DFT results

KSrSiTe3 (space group C2/m, no. 12) | DFT (r2SCAN) | shear modulus: 10 GPa | Young's modulus E: 26 GPa
Cs3K3Ba4Ta2O12 (space group C2/m), wavelength: 589 | HSE06 with independent particles, at long wavelengths | static refractive index (HSE06, independent-particle approximation): 1.86 | long-wavelength birefringence in the independent-particle approximation with HSE06 bands: 0.036
Ce4Bi2O (space group I4/mmm, no. 139) | r2SCAN+rVV10 | density ρ: 8.29 g cm⁻³ | energy relative to the most stable decomposition products: 61 meV/atom | cohesive energy per atom: 5.12 eV/atom | N(EF): 0.88 per eV per atom
B35C2N35 (space group Pmm2) | HSE06+D3 | ΔHf: -1.26 eV/atom
lithium metahafnate (space group C2/m, no. 12), ion: H, by: interstitial, directions: 1 | a search for hops corrected in HSE06 (with a learned potential, which alone relaxed some or all structures) | HSE06-calculated migration energy Em of H_i along the easiest route: 0.43 eV
CaPr2Y2Pt2Bi (space group I-42m, no. 121) | DFT (r2SCAN) | cell volume per atom: 27.7 Å³/atom
CsCa2Cu9As5 (space group P-6m2, no. 187) | DFT-PBEsol | cell volume per atom: 17.6 Å³/atom
Ni6IrSb (space group Fm-3m, no. 225) | DFT (r2SCAN) | cell volume per atom: 12.1 Å³/atom
PaPt5Al (space group P4/mmm) | DFT (r2SCAN) | shear modulus: 58 GPa | Young's modulus E: 158 GPa
BGO (space group I-43d, no. 220), (110) slab | DFT (r2SCAN) | specific surface energy: 0.77 J/m2
HfSiO4 (space group I41/amd), interstitial Na | r2SCAN, against HSE06's band edges | donor ionization energy ΔED from the conduction band edge: 0.92 eV | ionisation energy of the defect's deepest level with respect to the closer band edge: 0.92 eV
Rb4MgF6 (space group R-3c, no. 167) | hybrid DFT (HSE06) | calculated minimum direct energy gap: 7.85 eV
KSiTe2 (space group P-42_1c, no. 114) | DFT-PBEsol | calculated band gap: 1.50 eV
LiYMgB2N4 (space group P2/m, no. 10) | DFT (r2SCAN) | calculated band gap: 3.21 eV
Hf3GeB4 (space group P-6m2, no. 187), (0001) slab | DFT-PBEsol | specific surface energy: 2.45 J/m2
CsCu3O2 (space group P-3m1, no. 164) | DFT (r2SCAN) | ΔHf: -0.82 eV/atom
W2MoN3 (space group P4mm, no. 99) | DFT (r2SCAN) | ΔHf: -0.47 eV/atom
Bi3Al5O12 (space group Ia-3d, no. 230), (100) slab | DFT (r2SCAN) | specific surface energy: 1.21 J/m2
HfNi5 (space group P6/mmm, no. 191) | DFT (r2SCAN) | magnetic moment per atom: 0.26 μB per atom
antifluorite Li2Te (space group Fm-3m), (111) surface | r2SCAN+rVV10 | specific surface energy: 0.34 J/m2
MgV2O6 (space group C2/m) | hybrid DFT (HSE06) | ΔHf: -2.53 eV/atom [expt.: formation enthalpy = -2200 kJ/mol (298 K, Kubaschewski's thermochemical tables)]
Ti8Fe8Co15 (space group F-43m), (111) surface | DFT (r2SCAN) | specific surface energy: 2.48 J/m2
Hf2TiNb4C5 (space group P3m1, no. 156), V_C^{×} | DFT (r2SCAN) | change in net magnetic moment per vacancy: 0.00 Bohr magnetons
Co3Pt5 (space group Cmmm, no. 65), (221) slab | RPBE (remark: on (221), nearest to Co) | RPBE energy barrier for dissociative chemisorption of O2(g): 0.08 eV
YAgS2 (space group Pnma, no. 62) | DFT (r2SCAN) | incompressibility: 61 GPa
Ga3O4 (space group P63mc) | DFT (r2SCAN) | density ρ: 5.59 g cm⁻³ | energy relative to the most stable decomposition products: 60 meV/atom | cohesive energy per atom: 4.78 eV/atom
rhenium monosilicide (space group P2_13, no. 198) | DFT-PBEsol | cell volume per atom: 13.5 Å³/atom [expt.: volume = 13.61 Å³/atom (diffraction)]
Ga3BN4 (space group Cm, no. 8), (010) slab | DFT (r2SCAN) | specific surface energy: 1.38 J/m2
LiLa2AgO4 (space group P4/mmm, no. 123) | r2SCANh | ΔHf: -2.61 eV/atom
Nb2VSe4 (space group P2_1/m, no. 11), (10-1) slab, slab: large | DFT (r2SCAN) | meta-GGA (r2SCAN) adsorption energy for *H: -1.06 eV
Ba2InSbSe5 (space group Cmc2_1, no. 36) | r2SCAN+rVV10 | calculated band gap: 1.12 eV [expt.: optical gap = 1.92 eV (at an unstated temperature)]
Mg3W2O10 (space group P-1) | r2SCAN+U | incompressibility: 120 GPa